Y2In2GaN5 (R-3m) (-0.75% biaxial strain in the (10-10) plane) was studied in r²SCAN+SOC, where its average volume per atom equals 12.6 Å³ per atom. monoclinic Pd3TeS5 (Cm) was studied in HSE06+D3(BJ), where its average volume per atom equals 18.0 Å³ per atom. Within DFT (PBEsol), RbSnBr3 (R-3c) is found to have an average volume per atom of 36.7 Å³ per atom. Within SOGGA, tetragonal FePt2In (P4/mmm) (remark: not the ground state) is found to have an average volume per atom of 15.1 Å³ per atom. Within HSE03, trigonal KCu3SSe (P3m1) is found to have an average volume per atom of 26.0 Å³ per atom. tetragonal AuO (I4_1/a) was studied in PET-OMAD-S (machine-learned potential), where its average volume per atom equals 13.9 Å³ per atom. monoclinic SiS2F5 (C2/m) was studied in rVV10, where its average volume per atom equals 14.7 Å³ per atom. tetragonal Fe2AlGaGe2 (P4mm) was studied in vdW-DF3-opt1, where its average volume per atom equals 14.1 Å³ per atom. Within r²SCAN+D3(BJ), orthorhombic YCuSi (Cmcm) is found to have an average volume per atom of 18.3 Å³ per atom. In experiments on YCuSi (P63/mmc), the volume is 18.49 Å³/atom (diffraction). tetragonal PtCoNi2Si2 (P4mm) was studied in rev-vdW-DF2, where its average volume per atom equals 12.0 Å³ per atom. Within r2SCAN meta-GGA, hexagonal ScGa2 (P6/mmm) is found to have an average volume per atom of 17.5 Å³ per atom. Experimentally, ScGa2 (Imma) has a volume of 18.06 Å³/atom (diffraction). monoclinic BaAg2SnS2Te2 (C2) was studied in SCAN+rVV10, where its average volume per atom equals 28.9 Å³ per atom. rhombohedral ordered In0.6Ga0.4As (R3m) was studied in DFT-LDA, where its average volume per atom equals 25.5 Å³ per atom. Within HSE06 hybrid DFT, hexagonal SnAg4In3 (P-6m2) is found to have an average volume per atom of 21.7 Å³ per atom. Within PET-OMAD-S (machine-learned potential), CuTiSn (P63mc) is found to have an average volume per atom of 16.5 Å³ per atom. Within LAK, macedonite (lead titanate) (ε_[100] = -3.6%, uniaxial) is found to have an average volume per atom of 14.1 Å³ per atom. When unstrained PbTiO3 (P4mm) is measured, the volume is 12.66 Å³/atom (90 K, diffraction). Mo2SSeTe2 (R3m) (-1.2% biaxial strain in the (0001) plane) was studied in DFT-LDA, where its average volume per atom equals 20.8 Å³ per atom. Within HSE06 hybrid DFT, orthorhombic Rh2Zr3Cd (Fmmm) is found to have an average volume per atom of 21.3 Å³ per atom. Within r²SCAN+rVV10, SrNiSn2Si (I4mm) is found to have an average volume per atom of 21.6 Å³ per atom. Within PET-OMAD-S (machine-learned potential), tetragonal IrPt3 (P4/mmm) is found to have an average volume per atom of 14.8 Å³ per atom. Within MACE-MPA-0 (machine-learned potential), tetragonal Ta4Nb4Ni3Pd (I4mm) is found to have an average volume per atom of 16.1 Å³ per atom. trigonal YCuS2 (P3m1) was studied in DFT-LDA, where its average volume per atom equals 18.9 Å³ per atom. Experimentally, YCuS2 (Pnma) has a volume of 21.06 Å³/atom (diffraction). Within HISS, orthorhombic LuPb (Cmcm) is found to have an average volume per atom of 27.5 Å³ per atom. Within HSE06 hybrid DFT, rhombohedral Mg2Cd3SeTe4 (R3m) (+1.6% equibiaxial strain in (10-10)) is found to have an average volume per atom of 33.9 Å³ per atom. monoclinic HfTiNb2Se8 (C2/m) was studied in rVV10, where its average volume per atom equals 23.3 Å³ per atom. trigonal TiMo3Si2C6 (P3m1) was studied in HISS+SOC, where its average volume per atom equals 11.7 Å³ per atom. orthorhombic Pb3SeO4I2 (Amm2) was studied in r2SCAN meta-GGA, where its average volume per atom equals 22.2 Å³ per atom. monoclinic GaY2BP4 (Pm) was studied in DFT (PBEsol), where its average volume per atom equals 18.6 Å³ per atom. Within DFT-LDA, monoclinic Hf2ZrIr6Pt3 (C2/m) (+1.5% equibiaxial strain in (001)) is found to have an average volume per atom of 15.3 Å³ per atom. NiTe (R3m) was studied in HSEsol, where its average volume per atom equals 18.2 Å³ per atom. Measurements on NiTe (P63/mmc) find a volume of 18.15 Å³/atom (diffraction). Within PET-OMat-S+D3(BJ) (machine-learned potential), MgHg3S4 (I-42m) is found to have an average volume per atom of 24.9 Å³ per atom. rhombohedral PdNi2Sn4 (R-3m) (at a pressure of 8 GPa) was studied in DFT (PBEsol), where its average volume per atom equals 17.7 Å³ per atom.